Calculated properties

MACE-MPA-0 (machine-learned potential) run on AuAgGa2 (Fm-3m) (remark: without LO-TO splitting) finished: highest zone-center phonon = 113 cm-1
revPBE run on ordered SnHf0.5Ti0.5O3 (Amm2, orthorhombic), uniaxial strain ε = +1.2% along [001] finished: computed smallest direct gap = 1.994 eV
rSCAN run on CoNiAsI (P3m1), on the lattice of CoNiPI finished: density of states within about 0.2 eV of the Fermi level = 0.891 states/eV per atom, mean Fermi velocity = 3.098 10⁵ m/s
LDA (VWN) run on B1 MnO (remark: not the ground state) finished: density of states within about 0.2 eV of the Fermi level = 0.540 states/eV per atom, mean Fermi velocity = 3.858 10⁵ m/s, spin polarisation near the Fermi level = 34.03 %, largest spin moment on one atom = 4.149 μB [expt.: ordered moment = 4.61 μB (for Mn, at 2 K, by neutron diffraction, on a powder)]
DFT-LDA run on PbSi3C4 (P3m1, trigonal) finished: formation energy = 0.34 eV/atom
GGA-PBE run on CdIn (P-6m2) finished: volume = 25.7 Å³/atom
GGA-PBEsol run on AuAg2Pb2 (Cmce, orthorhombic) finished: volume = 22.2 Å³/atom
GGA-PBE run on wurtzite CdTe (P63mc), at 1.5 GPa finished: volume = 34.8 Å³/atom [expt.: CdTe (F-43m) at ambient pressure: volume = 34.01 Å³/atom (diffraction)]
rSCAN run on Ni3Sn4 (C2/m), -3% biaxial strain in the (100) plane finished: density of states within about 0.2 eV of the Fermi level = 0.336 states/eV per atom
MS2 run on Au3Ag2Cu2Sn2 (P3m1, trigonal) (remark: doubtful: it includes the strain energy of another functional's geometry) finished: formation energy = -0.04 eV/atom
DFT-LDA run on CaMnS2 (R3m) (remark: not the ground state) finished: volume = 24.4 Å³/atom
MACE-MPA-0 (machine-learned potential) run on FeCo6Pt7 (P4/mmm, tetragonal), -1% biaxial strain parallel to (001) finished: volume = 13.5 Å³/atom
PET-MAD-S 1.6+D3(BJ) (machine-learned potential) run on Rb2PtI6 (Fm-3m) finished: volume = 38.6 Å³/atom [expt.: volume = 39.20 Å³/atom (diffraction)]
DFT-LDA run on LiAlTe2 (R-3m, rhombohedral) (remark: without LO-TO splitting) finished: highest zone-center phonon = 349 cm-1
optB88-vdW run on Zr2Ni (I4/mcm, tetragonal), at 6 GPa finished: volume = 17.4 Å³/atom [expt.: Zr2Ni (I4/mcm) at ambient pressure: volume = 18.47 Å³/atom (diffraction)]
PBE+U run on RbCrPbO4 (Pnma, orthorhombic) finished: formation energy = -1.83 eV/atom
r²SCAN run on Ge-IV finished: volume = 21.1 Å³/atom [expt.: Ge (Fd-3m): volume = 22.63 Å³/atom (diffraction)]
TPSS run on Co3Ni5Si3Ge (Pm, monoclinic), under +2.25% shear between [001] and [100] finished: density of states within about 0.4 eV of the Fermi level = 0.622 states/eV per atom
WC run on ScLuGa2O6 (P-3m1, trigonal), in the ScLuAl2O6 lattice finished: electron effective mass = 0.35 m_e
PBE+U run on Ca3Mn2TiO8 (P1, triclinic) finished: formation energy = -2.92 eV/atom
WC run on CdPbO2 (P4/mmm, tetragonal) finished: density of states within about 0.2 eV of the Fermi level = 0.100 states/eV per atom
PET-OMat-S (machine-learned potential) run on Mo2N (R-3m, rhombohedral), -0.75% biaxial strain parallel to (0001) finished: volume = 12.0 Å³/atom [expt.: unstrained Mo2N (I41/amd): volume = 11.76 Å³/atom (diffraction)]
RPBE run on Li2AgPd (Fm-3m, cubic) finished: lowest optical phonon at the zone centre (negative if imaginary) = 108.8 cm⁻¹
GGA-PBE run on ordered GaP0.6As0.4 (R3m, rhombohedral), +2.4% equibiaxial strain in (0001), other strain components zero finished: computed band gap = 0.54 eV [expt.: unstrained GaP0.6As0.4 (alloy, F-43m): band gap = 2.1 eV (300 K)]